Calculated properties

ordered In0.5Ga1.5S3 (R3, no. 146) / DFT-PBE / calculated largest energy gap near the Fermi level: 0.223 eV / calculated HOMO-LUMO gap: 0.223 eV
MoAs2 (I4/mmm), (100) surface, 8.4 Å film / DFT-PBEsol / WF: 4.45 eV
(100) Mg2Li3 surface (C2/m, no. 12), t_film = 14.4 Å / DFT-PBE (remark: doubtful) / N(E) within ~0.2 eV of EF: 0.476 states/eV per atom
In3GaSb4 (P-43m) / revPBE (remark: doubtful: it includes the strain energy of another functional's geometry) / mixing energy relative to InSb and GaSb in the F-43m structure: 9.86 meV/atom
Zn2Mg2TeSe3 (Fmm2, no. 42), Ga(Zn) defect, x_Ga = 12.5% / DFT-PBE / lattice constant a: 8.501 Å / cell length b: 8.506 Å / lattice constant c: 12.02 Å / average distance from the dopant site to its 4 nearest neighbors: 2.665 Å / volume change per atom: 1.304 %
TaNbW2Te8 (Pm) / DFT-PBE / N(E) within ~0.4 eV of EF: 0.371 states/eV per atom
Hg2CdMgSe4 (Pmm2, no. 25), Bi(Se) defect (next to 2 Cd and 2 Hg), 1 out of 16 / DFT-r2SCAN / lattice constant a: 4.353 Å / cell length b: 8.707 Å / lattice constant c: 6.130 Å / average distance from the dopant site to its 4 nearest neighbors: 2.815 Å / volume change per atom: 1.686 %
(100) Th2S3-type titanium sesquioxide surface, t_film = 15.8 Å / DFT-PBE / surface energy per unit area: 1.24 J/m2
rhombohedral tungsten disulphide, ultrathin sheet, 1L nanosheet / DFT (LDA) / ionization energy: 5.93 eV; vs expt.: WS2 (R3m): ionisation energy 5.74 eV (film, 1 layer)
LaSeBr (Pnma, no. 62), S(Br) defect, x_S = 25% / DFT-PBE / calculated largest energy gap near the Fermi level: 1.179 eV / calculated HOMO-LUMO gap: 0.000 eV
GaS (gallium(II) sulfide) (R-3m, no. 166), S(i)^{0} defect, 52-atom supercell at +2.4% equibiaxial strain parallel to (0001), S-rich growth conditions / DFT-PBEsol (remark: doubtful: it includes the strain energy of another functional's geometry) / formation energy: 1.39 eV
Ga3Ge2 (R-3m), neutral Ga vacancy (next to 6 Ga and 6 Ge), 35-atom cell, Ga-rich / DFT-PBEsol (remark: doubtful: it includes the strain energy of another functional's geometry) / formation energy: 0.33 eV